Experiment gives NiPS3 (C2/m) an optical gap of 1.8 eV (roughly, the onset of absorption above weak d–d peaks, between 10 and 400 K, by spectroscopic ellipsometry, on a single crystal). We ran r2SCAN+rVV10 on NiPS3 in C2/m (remark: not the ground state) and found that its calculated band gap Eg is 0.62 eV.
We ran WC on the (110) surface of BaCa in Pm-3m (19.6 Å film) and found that its E_vac − EF is 1.08 eV.